Simulation summary

| compound | space group | case | method | remark | result | experimental value |
|---|---|---|---|---|---|---|
| orthorhombic La3Zn2Ga | Cmmm | - | PBEsol | without LO-TO splitting | highest optical phonon frequency at Γ 150 cm-1 | - |
| tetragonal ordered YSc0.5In0.5N2 | P4/mmm | +3% biaxial strain in the (001) plane | PBEsol | - | lowest optical phonon frequency at Γ (imaginary shown as negative) -247.9 cm-1 | - |
| rhombohedral TeSeO6 | R-3 | +2.4% uniaxial strain along [0001] | PET-OMAD-S+D3(BJ) (machine-learned potential) | - | strain-induced change in total energy 3.611 meV/atom; σ_uniaxial (tensile > 0) 4.766 GPa | - |
| trigonal ordered AlAs0.5Sb0.5 | P3m1 | at 2 GPa | AM05 | - | calculated energy band gap 0.4 eV | - |
| triclinic AgMnInTe3 | P1 | - | LDA | - | maximum atom-resolved spin moment 3.869 μB | - |
| rhombohedral zinc carbodiimide (ZnCN2) | R-3m | - | HSE06 | - | calculated energy band gap 3.4 eV | ZnCN2 (I-42d): band gap 4.32 eV (indirect gap) |
| rhombohedral ordered In0.2Al0.8P0.8As0.2 | R3m | +2% uniaxial strain along [1-100], other dimensions held | r2SCAN | - | lowest optical phonon frequency at Γ (imaginary shown as negative) 52.26 cm-1; average high-frequency dielectric constant 7.929; long-wavelength index of refraction (isotropic average) 2.816 | - |
| CaLa2Zn3 | P4/mmm | - | AM05 | - | mean atomic volume 25 Å³ per atom | - |
| rhombohedral Mg2Zn3Al | R-3m | - | PET-OMAD-S (machine-learned potential) | - | lowest optical phonon frequency at Γ (imaginary shown as negative) 59.08 cm-1 | - |
| triclinic RbCdSbBr3Cl3 | P1 | - | PET-OMat-S+D3(BJ) (machine-learned potential) | doubtful: it relaxed to a cell whose proportions differ from the given one's by over 8% | formation energy from the elements -1.3 eV atom⁻¹ | - |
| trigonal ordered Hf0.2Zr0.8S0.6Se1.4 | P3m1 | +3% uniaxial strain along [11-20] | optB88-vdW | - | calculated energy band gap 0.4 eV | - |
| Sr4PBiO | I4mm | - | MGGAC | - | calculated energy band gap 1.8 eV | - |
| tetragonal MnFe2Al3 | P4/mmm | at 4 GPa | HSE06 | - | mean atomic volume 12 Å³ per atom | - |
| orthorhombic ScCdGaAl | Pmmm | on the lattice of ScZnGaAl | r2SCAN+SOC | - | electronic DOS in a window of about ±0.2 eV centered on the Fermi energy 0.279 states/eV per atom; ⟨v_F⟩ 8.116 10⁵ m/s | - |
| monoclinic Sr2Sb2O2S3 | C2/m | - | TASK | - | calculated minimum direct energy gap 1.957 eV | Sr2Sb2O2S3 (P21/c): band gap 2.44 eV (powder, diffuse reflectance) |
| TeSePtS6 | Cm | - | r2SCAN | doubtful: it includes the strain energy of another functional's geometry | formation energy from the elements 0.0 eV atom⁻¹ | - |
| tetragonal La4Co2Zn2BC | I4/mmm | - | MACE-MPA-0 (machine-learned potential) | without LO-TO splitting | highest optical phonon frequency at Γ 792 cm-1 | - |
| WRu3Al2 | P4/mmm | +2% biaxial strain in the (100) plane | r2SCAN | without LO-TO splitting | highest optical phonon frequency at Γ 336 cm-1 | - |
| tetragonal Ag2ZnSiO4 | I-4 | - | MGGAC | - | hole eff. mass (directional harmonic avg.) 2.472 m_e | - |
| cubic Cs2NaIrCl6 | Fm-3m | - | r2SCAN | without LO-TO splitting | highest optical phonon frequency at Γ 327 cm-1 | - |
| cubic Mn3ZnC | Pm-3m | +2.4% biaxial strain in the (110) plane, other dimensions held | MS-B86bl | - | electronic DOS in a window of about ±0.2 eV centered on the Fermi energy 0.419 states/eV per atom; electron spin polarization in an energy window around E_F -14.55 %; maximum atom-resolved spin moment 3.374 μB; direction-averaged in-plane stress σ_ip (positive for tension) 6.274 GPa | unstrained Mn3ZnC (Pm-3m): ordered moment 1.3 μB (powder, for Mn, 295 K, neutron diffraction) |
| tetragonal LaRu2SiAs | I4mm | +0.5% biaxial strain in the (001) plane | HISS | - | calculated energy band gap 0.0 eV | - |
| hexagonal CuGeNS | P63mc | - | PBEsol | - | lowest optical phonon frequency at Γ (imaginary shown as negative) -179.7 cm-1 | - |
| MgGa2Te3Se | P1 | - | MS-PBEl | - | mean atomic volume 32 Å³ per atom | - |